Calculated properties

Calculations on MoNi4 (I4/m, no. 87) (under biaxial strain of -3% in the (001) plane) with PBEsol yield a lowest zone-center optical phonon frequency (negative if imaginary) of 212.5 cm⁻¹.
With PBEsol, we obtain for CsRb2InBr2Cl2 (P2/m) a formation energy of -1.61 eV/atom.
With OFR2, we obtain for Hf2ZrIn3 (Cmmm, no. 65) a theoretical energy gap of 0.00 eV.
With MACE-MPA-0 (machine-learned potential), we obtain for ScTiNi4Al2 (P4/mmm, no. 123) a C44 of 78.55 GPa, a ν_VRH of 0.330, an aggregate compressional wave velocity V_P of 5.941 km/s, a v_t (polycrystal) of 2.991 km/s and a Debye characteristic temperature from elastic data of 421.8 K.
With PBEsol, we obtain for MgCo5 (P-62m, no. 189) a net magnetic moment μ of 1.21 μ_B/atom.
Calculations on monoclinic CaGe2O5 (-1% uniaxial strain parallel to [010]) with PBEsol yield a volume per atom of 11.4 A^3/atom. Measurements on unstrained CaGe2O5 (P1) find a volume of 11.28 Å³/atom (diffraction).
With PBEsol, we obtain for SiSn (P-6m2, no. 187) (+2% biaxial strain parallel to (0001), zero out-of-plane strain) an energy difference ΔE with respect to the unstrained lattice of 9.700 meV per atom and a ⟨σ_∥⟩ (tension positive) of 2.730 GPa.
With PET-OMAD-S (machine-learned potential), we obtain for In3Ga2Bi5 (R3m) (remark: without LO-TO splitting) a highest optical phonon frequency at Γ of 166 cm⁻¹.